Computed values

orthorhombic barium vanadium sulfide by PBEsol => lattice parameter a 6.642 angstrom, b 11.40 angstrom, cell parameter along the c axis 5.502 angstrom, ρ 4.537 g/cm3, average nearest-neighbor distance ⟨d$_{NN}$⟩ 2.453 angstrom [measured: a = 6.757, b = 11.487, c = 5.599 Å (diffraction, on the paper's own axes); BaVS3 (hexagonal, P63/mmc): density = 4.28 g/cm³ (X-ray diffraction)]
ZnCr$_{2}$C (space group R-3m, no. 166) by r²SCAN => lattice parameter a 2.815 angstrom, cell parameter along the c axis 19.10 angstrom, ρ 6.896 g/cm3, average nearest-neighbor distance ⟨d$_{NN}$⟩ 2.121 angstrom
Cd$_{5}$S$_{4}$Se (space group I4/m, no. 87) by r²SCAN => lattice parameter a 8.705 angstrom, cell parameter along the c axis 5.512 angstrom, ρ 6.117 g/cm3, average nearest-neighbor distance ⟨d$_{NN}$⟩ 2.700 angstrom, shortest S nearest-neighbour distance 2.686 angstrom, maximum distance from S to its first-shell neighbors 2.765 angstrom
SrMg2Pt (space group Cmcm) by r²SCAN => lattice parameter a 4.340 angstrom, b 11.27 angstrom, cell parameter along the c axis 8.146 angstrom, ρ 5.524 g/cm3, average nearest-neighbor distance ⟨d$_{NN}$⟩ 2.853 angstrom
GaAlCo$_{4}$Nb$_{2}$ (space group P4/mmm, no. 123), P4/mmm-ordered, unlike-pair fraction 100% by r²SCAN => lattice parameter a 4.192 angstrom, cell parameter along the c axis 5.920 angstrom, ρ 8.273 g/cm3, average nearest-neighbor distance ⟨d$_{NN}$⟩ 2.563 angstrom
CoMnV$_{6}$ (space group Cmmm, no. 65), at 2.5 GPa by r²SCAN => lattice parameter a 5.785 angstrom, b 17.35 angstrom, cell parameter along the c axis 5.785 angstrom, ρ 7.199 g/cm3, average nearest-neighbor distance ⟨d$_{NN}$⟩ 2.495 angstrom, shortest V nearest-neighbour distance 2.484 angstrom
ZrNbMo2Cr4C4 (space group I4mm), at 2.5 GPa by r²SCAN => lattice parameter a 4.400 angstrom, cell parameter along the c axis 14.13 angstrom, ρ 7.672 g/cm3, average nearest-neighbor distance ⟨d$_{NN}$⟩ 2.005 angstrom, shortest Zr nearest-neighbour distance 2.200 angstrom, maximum distance from Zr to its first-shell neighbors 2.228 angstrom
Nb$_{7}$Si (space group I4/mmm, no. 139) by r²SCAN => lattice parameter a 4.641 angstrom, cell parameter along the c axis 12.94 angstrom, ρ 8.089 g/cm3, average nearest-neighbor distance ⟨d$_{NN}$⟩ 2.820 angstrom
ZrSn2PtSe8 (space group P2/m), at 3 GPa by HSE06+D3 => lattice parameter a 5.856 angstrom, b 7.350 angstrom, cell parameter along the c axis 6.503 angstrom, ρ 6.855 g/cm3, average nearest-neighbor distance ⟨d$_{NN}$⟩ 2.572 angstrom, shortest Se nearest-neighbour distance 2.482 angstrom
rosiaite-type lead metaantimonate, at 7.5 GPa by r²SCAN => lattice parameter a 5.274 angstrom, cell parameter along the c axis 5.133 angstrom, ρ 7.344 g/cm3, average nearest-neighbor distance ⟨d$_{NN}$⟩ 2.037 angstrom, shortest Pb nearest-neighbour distance 2.486 angstrom, maximum distance from Pb to its first-shell neighbors 2.486 angstrom [measured: PbSb2O6 (P-31m) at ambient pressure: a = 5.295, c = 5.372 Å (single crystal, single-crystal X-ray diffraction)]
Sr$_{6}$TeS$_{4}$Se (space group C2/m, no. 12), at 1.5 GPa by HSE06 => lattice parameter a 7.519 angstrom, b 13.01 angstrom, cell parameter along the c axis 7.515 angstrom, ρ 4.132 g/cm3, average nearest-neighbor distance ⟨d$_{NN}$⟩ 2.985 angstrom, shortest S nearest-neighbour distance 2.948 angstrom
AlGa$_{5}$P$_{4}$Sb$_{2}$ (space group Pmm2, no. 25) by r²SCAN => lattice parameter a 4.012 angstrom, b 12.06 angstrom, cell parameter along the c axis 5.681 angstrom, ρ 4.490 g/cm3, average nearest-neighbor distance ⟨d$_{NN}$⟩ 2.418 angstrom
Ga$_{2}$ZnCuSc$_{4}$ (space group R-3m, no. 166) by r²SCAN => lattice parameter a 4.691 angstrom, cell parameter along the c axis 22.99 angstrom, ρ 5.096 g/cm3, average nearest-neighbor distance ⟨d$_{NN}$⟩ 2.847 angstrom
Sc6RuTe2 (space group P-62m), -1.5% uniaxial strain along [1-100] by r²SCAN => lattice parameter a 7.687 angstrom, cell parameter along the c axis 3.852 angstrom, ρ 5.195 g/cm3, average nearest-neighbor distance ⟨d$_{NN}$⟩ 2.821 angstrom, shortest Sc nearest-neighbour distance 2.576 angstrom, maximum distance from Sc to its first-shell neighbors 3.488 angstrom [measured: unstrained Sc6RuTe2 (P-62m): a = 7.719 Å (polycrystal, 295 K, powder X-ray diffraction)]
UGa (space group Cmmm), started as Cmmm by PBEsol (remark: doubtful) => lattice parameter a 5.346 angstrom, b 10.66 angstrom, cell parameter along the c axis 5.352 angstrom, ρ 13.41 g/cm3, average nearest-neighbor distance ⟨d$_{NN}$⟩ 2.605 angstrom, shortest Ga nearest-neighbor distance 2.644 angstrom
In5Ga3Te4Se4 (space group P3m1), at 4 GPa by HSE06+D3 => lattice parameter a 3.953 angstrom, cell parameter along the c axis 32.48 angstrom, ρ 6.080 g/cm3, average nearest-neighbor distance ⟨d$_{NN}$⟩ 2.607 angstrom, shortest In nearest-neighbour distance 2.569 angstrom, maximum distance from In to its first-shell neighbors 2.751 angstrom
Ti4C3O (space group Cmmm) by r²SCAN => lattice parameter a 6.123 angstrom, b 8.618 angstrom, cell parameter along the c axis 3.038 angstrom, ρ 5.045 g/cm3, average nearest-neighbor distance ⟨d$_{NN}$⟩ 2.133 angstrom
C$_{3}$H$_{5}$N$_{9}$ (space group P-1, no. 2), -1% equibiaxial strain in (001) by HSE06+D3 => lattice parameter a 4.839 angstrom, b 5.821 angstrom, cell parameter along the c axis 12.23 angstrom, ρ 1.677 g/cm3, average nearest-neighbor distance ⟨d$_{NN}$⟩ 1.186 angstrom, shortest N nearest-neighbour distance 1.018 angstrom
Ga$_{5}$InBAs$_{7}$ (space group R3m, no. 160) by r²SCAN => lattice parameter a 3.972 angstrom, cell parameter along the c axis 68.53 angstrom, ρ 5.313 g/cm3, average nearest-neighbor distance ⟨d$_{NN}$⟩ 2.389 angstrom
Pb$_{4}$SSe$_{2}$Te (space group C2/m, no. 12), -0.75% equibiaxial strain in (001) by r²SCAN => lattice parameter a 14.49 angstrom, b 4.363 angstrom, cell parameter along the c axis 7.648 angstrom, ρ 8.004 g/cm3, average nearest-neighbor distance ⟨d$_{NN}$⟩ 3.061 angstrom, shortest S nearest-neighbour distance 3.016 angstrom
Al$_{3}$In$_{5}$P$_{4}$Sb$_{4}$ (space group R3m, no. 160), -0.8% equibiaxial strain in (0001) by r²SCAN => lattice parameter a 4.264 angstrom, cell parameter along the c axis 84.80 angstrom, ρ 4.722 g/cm3, average nearest-neighbor distance ⟨d$_{NN}$⟩ 2.553 angstrom, shortest In nearest-neighbour distance 2.543 angstrom, maximum distance from In to its first-shell neighbors 2.830 angstrom
Ni$_{4}$PtFe (space group C2/m, no. 12) by PBEsol => lattice parameter a 7.956 angstrom, b 3.562 angstrom, cell parameter along the c axis 5.087 angstrom, ρ 11.80 g/cm3, average nearest-neighbor distance ⟨d$_{NN}$⟩ 2.480 angstrom, angle β between the conventional lattice vectors a and c 108.6 deg
WNbSe$_{2}$Te$_{2}$ (space group P3m1, no. 156), -0.5% equibiaxial strain in (0001) by r2SCAN+rVV10 => lattice parameter a 3.484 angstrom, cell parameter along the c axis 27.25 angstrom, ρ 7.998 g/cm3, average nearest-neighbor distance ⟨d$_{NN}$⟩ 2.647 angstrom, shortest Te nearest-neighbour distance 2.715 angstrom, maximum distance from Te to its first-shell neighbors 2.791 angstrom
PtTi$_{3}$S$_{8}$ (space group R-3m, no. 166), at 1.5 GPa by r2SCAN+D3(BJ) => lattice parameter a 6.747 angstrom, cell parameter along the c axis 17.21 angstrom, ρ 4.371 g/cm3, average nearest-neighbor distance ⟨d$_{NN}$⟩ 2.400 angstrom, shortest Pt nearest-neighbour distance 2.400 angstrom, maximum distance from Pt to its first-shell neighbors 2.400 angstrom
Al$_{3}$AgMn$_{2}$ (space group P4/mmm, no. 123), -1.5% [001] uniaxial strain by PBEsol => lattice parameter a 2.790 angstrom, cell parameter along the c axis 10.53 angstrom, ρ 6.050 g/cm3, average nearest-neighbor distance ⟨d$_{NN}$⟩ 2.582 angstrom, shortest Mn nearest-neighbour distance 2.536 angstrom, maximum distance from Mn to its first-shell neighbors 2.790 angstrom
Al$_{5}$Co$_{6}$Ti (space group Cmmm, no. 65) by r²SCAN => lattice parameter a 4.018 angstrom, b 12.05 angstrom, cell parameter along the c axis 5.707 angstrom, ρ 6.445 g/cm3, average nearest-neighbor distance ⟨d$_{NN}$⟩ 2.456 angstrom
IrFe$_{3}$ (space group P4/mmm, no. 123), +2.4% equibiaxial strain in (001) by PBEsol => lattice parameter a 4.222 angstrom, cell parameter along the c axis 2.805 angstrom, ρ 11.95 g/cm3, average nearest-neighbor distance ⟨d$_{NN}$⟩ 2.534 angstrom, shortest Fe nearest-neighbour distance 2.534 angstrom, maximum distance from Fe to its first-shell neighbors 2.534 angstrom
Cu$_{3}$SbSe$_{4}$ (space group I-42m, no. 121), -2.25% equibiaxial strain in (110) by r²SCAN => lattice parameter a 5.667 angstrom, cell parameter along the c axis 11.04 angstrom, ρ 5.892 g/cm3, average nearest-neighbor distance ⟨d$_{NN}$⟩ 2.406 angstrom, shortest Sb nearest-neighbour distance 2.582 angstrom, maximum distance from Sb to its first-shell neighbors 2.614 angstrom [measured: unstrained Cu3SbSe4 (I-42m): density = 6 g/cm³ (298 K, pycnometric); unstrained Cu3SbSe4 (tetragonal permingeatite, I-42m): a = 5.649, c = 11.243 Å (ceramic, XRD)]
CH$_{4}$N$_{2}$Se (space group P2$_{1}$2$_{1}$2, no. 18), at 3 GPa by HSE06+D3 => lattice parameter a 3.749 angstrom, b 7.710 angstrom, cell parameter along the c axis 5.547 angstrom, ρ 2.549 g/cm3, average nearest-neighbor distance ⟨d$_{NN}$⟩ 1.157 angstrom, shortest H nearest-neighbour distance 1.014 angstrom
PtNi$_{3}$Co$_{2}$Si$_{6}$ (space group Pm, no. 6) by r²SCAN => lattice parameter a 5.653 angstrom, b 3.251 angstrom, cell parameter along the c axis 7.716 angstrom, ρ 7.727 g/cm3, average nearest-neighbor distance ⟨d$_{NN}$⟩ 2.328 angstrom, angle β between the conventional lattice vectors a and c 94.80 deg
GaPtV (space group Cmcm, no. 63), -3% [010] uniaxial strain by PBEsol => lattice parameter a 4.383 angstrom, b 7.310 angstrom, cell parameter along the c axis 5.282 angstrom, ρ 12.39 g/cm3, average nearest-neighbor distance ⟨d$_{NN}$⟩ 2.522 angstrom, shortest Pt nearest-neighbour distance 2.462 angstrom
NiPdCo (space group Imm2, no. 44), +0.8% equibiaxial strain in (001) by PBEsol => lattice parameter a 2.610 angstrom, b 3.566 angstrom, cell parameter along the c axis 7.743 angstrom, ρ 10.32 g/cm3, average nearest-neighbor distance ⟨d$_{NN}$⟩ 2.513 angstrom, shortest Co nearest-neighbour distance 2.507 angstrom